Simulation summary

Task: estimate the DFT (PBEsol) result for FePd5 in Cmmm.
Answer: phonon-limited resistivity at 300 K along the best direction 4.48 μΩ cm, mean spin polarisation of a current that phonons alone scatter 75 %, size of the mean spin polarisation of a current that phonons alone scatter 75 % and largest spin polarisation along any direction of a current that phonons alone scatter 78 %

Q: What does DFT (PBEsol) give for Sc3GaN2 in P63/mmc?
A: The phonon-limited resistivity at 300 K along the best direction is 20.83 μΩ cm, the ratio of the highest to the lowest resistivity by direction is 12.46, the phonon-limited resistivity at 77 K by Ziman's formula is 6.01 μΩ cm, the rise of the phonon-limited resistivity with temperature at 300 K is 0.362 % per K, the Drude lifetime of the electrons at 300 K is 9.8 fs and the plasma energy in PBEsol is 4.08 eV.

Task: estimate the DFT (PBEsol) result for Fe6Ga2B in P-62m.
Answer: phonon-limited resistivity at 300 K along the best direction 14.59 μΩ cm, mean spin polarisation of a current that phonons alone scatter 89 %, size of the mean spin polarisation of a current that phonons alone scatter 89 % and largest spin polarisation along any direction of a current that phonons alone scatter 92 %

Q: What does r2SCAN meta-GGA give for B2 MgAg (spin-orbit: if heavy)?
A: The phonon-limited resistivity at 300 K along the best direction is 3.75 μΩ cm, the ratio of the highest to the lowest resistivity by direction is 1.00, the phonon-limited resistivity at 77 K by Ziman's formula in r2SCAN, with any correction for spin-orbit coupling is 0.72 μΩ cm, the rise of the phonon-limited resistivity with temperature at 300 K in r2SCAN, with any correction for spin-orbit coupling is 0.353 % per K, the Drude lifetime of the electrons at 300 K in r2SCAN, with any correction for spin-orbit coupling is 17.5 fs and the plasma energy in r2SCAN, with any correction for spin-orbit coupling is 8.62 eV.

Experimentally, ZrN (Fm-3m) has a plasma energy of 7.66 eV (film, 295 K, Drude-Lorentz fit to published optical spectra).
Q: What does DFT (PBEsol) give for cubic ZrN?
A: The phonon-limited resistivity at 300 K along the best direction is 11.10 μΩ cm, the ratio of the highest to the lowest resistivity by direction is 1.00, the phonon-limited resistivity at 77 K by Ziman's formula is 0.92 μΩ cm, the rise of the phonon-limited resistivity with temperature at 300 K is 0.436 % per K, the Drude lifetime of the electrons at 300 K is 5.5 fs and the plasma energy in PBEsol is 8.92 eV.

Task: estimate the DFT (PBEsol) result for L12 LaPd3.
Answer: phonon-limited resistivity at 300 K along the best direction 7.46 μΩ cm, ratio of the highest to the lowest resistivity by direction 1.00, phonon-limited resistivity at 77 K by Ziman's formula 1.43 μΩ cm, rise of the phonon-limited resistivity with temperature at 300 K 0.348 % per K, Drude lifetime of the electrons at 300 K 31.3 fs and plasma energy in PBEsol 4.58 eV

Task: estimate the r2SCAN meta-GGA result for Ti2Mo2C3 in C2/m.
Answer: phonon-limited resistivity at 300 K along the best direction 17.70 μΩ cm

Q: What does DFT (PBEsol) give for TiO in P-62m?
A: The phonon-limited resistivity at 300 K along the best direction is 23.40 μΩ cm, the ratio of the highest to the lowest resistivity by direction is 1.01, the phonon-limited resistivity at 77 K by Ziman's formula is 1.46 μΩ cm, the rise of the phonon-limited resistivity with temperature at 300 K is 0.459 % per K, the Drude lifetime of the electrons at 300 K is 49.1 fs and the plasma energy in PBEsol is 2.06 eV.

Task: estimate the r2SCAN meta-GGA result for Ca2Cu3AlGe4 in C222.
Answer: phonon-limited resistivity at 300 K along the best direction 11.34 μΩ cm, ratio of the highest to the lowest resistivity by direction 1.38, phonon-limited resistivity at 77 K by Ziman's formula in r2SCAN 2.05 μΩ cm, rise of the phonon-limited resistivity with temperature at 300 K in r2SCAN 0.364 % per K, Drude lifetime of the electrons at 300 K in r2SCAN 19.0 fs and plasma energy in r2SCAN 4.47 eV

Task: estimate the DFT (PBEsol) result for Tb2Ni3Si5 in Ibam.
Answer: phonon-limited resistivity at 300 K along the best direction 19.13 μΩ cm, ratio of the highest to the lowest resistivity by direction 1.89, phonon-limited resistivity at 77 K by Ziman's formula 2.63 μΩ cm, rise of the phonon-limited resistivity with temperature at 300 K 0.394 % per K, Drude lifetime of the electrons at 300 K 21.1 fs and plasma energy in PBEsol 3.19 eV

Q: What does DFT (PBEsol) give for Nb5N6 in P63/mcm?
A: The phonon-limited resistivity at 300 K along the best direction is 91.20 μΩ cm, the ratio of the highest to the lowest resistivity by direction is 1.27, the phonon-limited resistivity at 77 K by Ziman's formula is 10.17 μΩ cm, the rise of the phonon-limited resistivity with temperature at 300 K is 0.432 % per K, the Drude lifetime of the electrons at 300 K is 5.4 fs and the plasma energy in PBEsol is 2.91 eV.

Q: What does r2SCAN meta-GGA give for PdCu8 in I4/mmm?
A: The phonon-limited resistivity at 300 K along the best direction is 2.28 μΩ cm.

Q: What does r2SCAN meta-GGA give for La2Dy3Pt4 in P21/c?
A: The phonon-limited resistivity at 300 K along the best direction is 119.62 μΩ cm.

Task: estimate the DFT (PBEsol) result for Y3CuAl3Si2 in P-62m.
Answer: phonon-limited resistivity at 300 K along the best direction 31.46 μΩ cm, ratio of the highest to the lowest resistivity by direction 1.64, phonon-limited resistivity at 77 K by Ziman's formula 4.25 μΩ cm, rise of the phonon-limited resistivity with temperature at 300 K 0.385 % per K, Drude lifetime of the electrons at 300 K 11.5 fs and plasma energy in PBEsol 3.43 eV

Task: estimate the r2SCAN meta-GGA result for SrPd4Si2 in Cmmm (spin-orbit: if heavy).
Answer: phonon-limited resistivity at 300 K along the best direction 24.48 μΩ cm, ratio of the highest to the lowest resistivity by direction 1.36, phonon-limited resistivity at 77 K by Ziman's formula in r2SCAN, with any correction for spin-orbit coupling 4.94 μΩ cm, rise of the phonon-limited resistivity with temperature at 300 K in r2SCAN, with any correction for spin-orbit coupling 0.360 % per K, Drude lifetime of the electrons at 300 K in r2SCAN, with any correction for spin-orbit coupling 8.7 fs and plasma energy in r2SCAN, with any correction for spin-orbit coupling 4.53 eV

Task: estimate the r2SCAN meta-GGA result for Sc2BiSe in R-3m.
Answer: phonon-limited resistivity at 300 K along the best direction 39.27 μΩ cm

Q: What does DFT (PBEsol) give for ScFe10Si2 in C2/m?
A: The phonon-limited resistivity at 300 K along the best direction is 71.48 μΩ cm, the mean spin polarisation of a current that phonons alone scatter is 49 %, the size of the mean spin polarisation of a current that phonons alone scatter is 49 % and the largest spin polarisation along any direction of a current that phonons alone scatter is 63 %.

Q: What does r2SCAN meta-GGA give for Ti6C2N in P42/mnm?
A: The phonon-limited resistivity at 300 K along the best direction is 21.30 μΩ cm.

Q: What does r2SCAN meta-GGA give for Zr4C3N in R-3m?
A: The phonon-limited resistivity at 300 K along the best direction is 11.76 μΩ cm.

Task: estimate the DFT (PBEsol) result for Sc3SnN2 in P63/mmc.
Answer: phonon-limited resistivity at 300 K along the best direction 9.29 μΩ cm, ratio of the highest to the lowest resistivity by direction 6.77, phonon-limited resistivity at 77 K by Ziman's formula 1.28 μΩ cm, rise of the phonon-limited resistivity with temperature at 300 K 0.427 % per K, Drude lifetime of the electrons at 300 K 28.2 fs and plasma energy in PBEsol 3.66 eV

Q: What does r2SCAN meta-GGA give for Nb3B3C in Cmcm?
A: The phonon-limited resistivity at 300 K along the best direction is 23.66 μΩ cm.

Q: What does r2SCAN meta-GGA give for NbMoS4 in Pm?
A: The phonon-limited resistivity at 300 K along the best direction is 109.30 μΩ cm.

Q: What does DFT (PBEsol) give for Mn5Co6Si in Immm?
A: The phonon-limited resistivity at 300 K along the best direction is 24.64 μΩ cm.

Task: estimate the DFT (PBEsol) result for AlTi4N3 in P63/mmc.
Answer: phonon-limited resistivity at 300 K along the best direction 40.69 μΩ cm, ratio of the highest to the lowest resistivity by direction 1.08, phonon-limited resistivity at 77 K by Ziman's formula 2.35 μΩ cm, rise of the phonon-limited resistivity with temperature at 300 K 0.470 % per K, Drude lifetime of the electrons at 300 K 43.8 fs and plasma energy in PBEsol 1.62 eV

Q: What does r2SCAN meta-GGA give for YZr2N3 in P-3m1?
A: The phonon-limited resistivity at 300 K along the best direction is 17.96 μΩ cm.

Task: estimate the DFT (PBEsol) result for CaPt4Si2 in P42/mnm.
Answer: phonon-limited resistivity at 300 K along the best direction 15.32 μΩ cm, ratio of the highest to the lowest resistivity by direction 2.97, phonon-limited resistivity at 77 K by Ziman's formula 4.91 μΩ cm, rise of the phonon-limited resistivity with temperature at 300 K 0.362 % per K, Drude lifetime of the electrons at 300 K 11.2 fs and plasma energy in PBEsol 3.99 eV

Task: estimate the r2SCAN meta-GGA result for Ba2Zn in I4/mmm.
Answer: phonon-limited resistivity at 300 K along the best direction 41.61 μΩ cm

Q: What does DFT (PBEsol) give for ZrAl4C4 in P-3m1?
A: The phonon-limited resistivity at 300 K along the best direction is 38.37 μΩ cm, the ratio of the highest to the lowest resistivity by direction is 38.88, the phonon-limited resistivity at 77 K by Ziman's formula is 3.81 μΩ cm, the rise of the phonon-limited resistivity with temperature at 300 K is 0.492 % per K, the Drude lifetime of the electrons at 300 K is 21.0 fs and the plasma energy in PBEsol is 2.03 eV.

Task: estimate the DFT (PBEsol) result for L12 Ni3Ge in Pm-3m.
Answer: phonon-limited resistivity at 300 K along the best direction 36.22 μΩ cm, ratio of the highest to the lowest resistivity by direction 1.00, phonon-limited resistivity at 77 K by Ziman's formula 5.25 μΩ cm, rise of the phonon-limited resistivity with temperature at 300 K 0.366 % per K, Drude lifetime of the electrons at 300 K 43.6 fs and plasma energy in PBEsol 1.76 eV

Q: What does DFT (PBEsol) give for Sc5O5N in C2/m?
A: The phonon-limited resistivity at 300 K along the best direction is 14.00 μΩ cm, the ratio of the highest to the lowest resistivity by direction is 1.74, the phonon-limited resistivity at 77 K by Ziman's formula is 0.67 μΩ cm, the rise of the phonon-limited resistivity with temperature at 300 K is 0.489 % per K, the Drude lifetime of the electrons at 300 K is 14.2 fs and the plasma energy in PBEsol is 4.40 eV.

Q: What does r2SCAN meta-GGA give for Mo2C in P-31m?
A: The phonon-limited resistivity at 300 K along the best direction is 48.16 μΩ cm.

Q: What does DFT (PBEsol) give for CoNiPt2 in P4/mmm?
A: The phonon-limited resistivity at 300 K along the best direction is 4.10 μΩ cm, the mean spin polarisation of a current that phonons alone scatter is 70 %, the size of the mean spin polarisation of a current that phonons alone scatter is 70 % and the largest spin polarisation along any direction of a current that phonons alone scatter is 71 %.